First-principles data

Q: What does DFT (r2SCAN) give for ZrReFe in Amm2?
A: The cell volume per atom is 16.2 Å³ per atom.

Task: estimate the r2SCAN+rVV10 result for PbSn(BO3)2 in R-3.
Answer: cell volume per atom 12.0 Å³ per atom

Q: What does r2SCAN+rVV10 give for Ca2LaTaO6 in Pc?
A: The cell volume per atom is 13.5 Å³ per atom.

Task: estimate the r2SCAN+rVV10 result for Ba2MgCl6 in P2_1/c.
Answer: cell volume per atom 27.4 Å³ per atom

Task: estimate the r2SCAN+rVV10 result for YMg3Ni in P2_1/m.
Answer: cell volume per atom 21.0 Å³ per atom

Q: What does DFT (r2SCAN) give for Sc2MgHf in P4/mmm?
A: The cell volume per atom is 23.4 Å³ per atom.

Q: What does hybrid DFT (HSE06) give for ZrV4O12 in C2?
A: The cell volume per atom is 15.2 Å³ per atom.

Q: What does PBE0 give for CaPdF4 in I4/mcm?
A: The cell volume per atom is 13.6 Å³ per atom.

Task: estimate the r2SCAN+rVV10 result for Mn2HfSe6 in P-3m1.
Answer: cell volume per atom 22.4 Å³ per atom

Q: What does r2SCAN+rVV10 give for CuFe(NO)(CN)5 in I4mm?
A: The cell volume per atom is 19.3 Å³ per atom.

Q: What does DFT (r2SCAN) give for Hf5OsSb2 in I4/mcm?
A: The cell volume per atom is 21.2 Å³ per atom.

Q: What does DFT (r2SCAN) give for SrCu5Al7 in Imm2?
A: The cell volume per atom is 15.2 Å³ per atom.

Task: estimate the r2SCAN+rVV10 result for TiMo2C2 in C2/c.
Answer: cell volume per atom 11.6 Å³ per atom

Task: estimate the r2SCAN+rVV10 result for Ca2NbO4 in Pbca (no spin).
Answer: cell volume per atom 13.2 Å³ per atom

Task: estimate the vdW-DF3-opt2 result for β-gallium monosulfide in P6_3/mmc.
Answer: cell volume per atom 21.8 Å³ per atom
As measured, GaS (P63/mmc) has a volume of 21.57 Å³/atom (diffraction).

Task: estimate the hybrid DFT (HSE06) result for SrB2O4 (strontium metaborate) in Pbcn.
Answer: cell volume per atom 12.4 Å³ per atom
In the lab, it shows a volume of 12.26 Å³/atom (293 K, diffraction).